Compound & Space group & System & Functional & Remark & Result & experiment \\
\hline
ordered ZnSe0.75Te0.25 & Cm, no. 8 & - & PBEsol+D3 & - & incompressibility 71 GPa & - \\
Cd2Mg2STe3 & P3m1, no. 156 & - & PBEsol & - & computed band gap E_g 1.09 eV & - \\
Nb2Mn3Ge & R-3m, no. 166 & - & PBEsol & - & density of states N(E) averaged over approximately E_F ± 0.2 eV 1.016 states/eV per atom; spin polarisation in the vicinity of the Fermi level 55.68 %; Voigt–Reuss–Hill shear modulus 100.7 GPa; Hill-averaged Young's modulus 263.8 GPa; elastic stiffness constant C11 361.7 GPa; elastic stiffness constant C12 181.5 GPa & - \\
Ga4Al2BP7 & R3m, no. 160 & - & PBEsol & - & CBM effective mass 0.25 m₀ & - \\
Ba2InO3F & P4/nmm, no. 129 & - & HISS & without LO-TO splitting & top zone-centre optical mode 602 cm^-1 & - \\
ordered AlAs0.25Sb0.75 & Pmm2, no. 25 & - & PBEsol & doubtful & ⟨ε_∞⟩ 11.55; zero-frequency electronic refractive index (directional average) 3.398 & - \\
wurtzstannite Cu2HgGeS4 & - & - & r2SCAN & - & theoretical density 5.513 g/cm³; average nearest-neighbor distance ⟨d_NN⟩ 2.297 angstrom; lattice parameter a 7.705 angstrom; cell length b 6.544 angstrom; unit-cell parameter c 6.315 angstrom; average distance between Ge and its 4 nearest neighbours 2.251 angstrom & density = 5.5185 g/cm³ (high-temperature orthorhombic, calculated from X-ray cell), a = 7.688, b = 6.556, c = 6.314 Å (X-ray powder diffraction, on the paper's own axes) \\
MoSi2-type Au2Al & I4/mmm, no. 139 & (001) biaxial strain, ε = +0.5% & EAM (force field) & - & mean atomic volume 17.4 Å^3/atom & - \\
TiOs & R-3m, no. 166 & - & PBEsol & - & incompressibility 270 GPa & - \\
Li3InAl2Se6 & I-4, no. 82 & - & r2SCAN+D3(BJ) & - & formation enthalpy -1.19 eV/atom & - \\
Mg4SnSiO8 & F-43m & - & rMS-RPBEl & - & formation enthalpy -2.34 eV/atom & - \\
LiNbO3-type ZnTiO3 & R3c & -0.8% uniaxial strain along [1-100] & LDA & - & computed band gap E_g 2.80 eV & unstrained ZnTiO3 (R-3): band gap = 3.1 eV \\
ScCuS2 & P3m1, no. 156 & - & PET-MAD-S 1.6 (machine-learned potential) & - & mean atomic volume 18.2 Å^3/atom & volume = 18.40 Å³/atom (diffraction) \\
K3MgCuBiO6 & C2 & - & HSE06 & - & wavenumber of the lowest-lying optical phonon at the Brillouin zone centre (negative if imaginary) -58.36 cm^-1 & - \\
InGeS3 & C2/m, no. 12 & - & mBJ & doubtful & hole eff. mass (directional harmonic avg.) 1.179 m₀ & - \\
K2ZnCl4 & I4/mmm, no. 139 & - & r2SCAN & without LO-TO splitting & top zone-centre optical mode 240 cm^-1 & - \\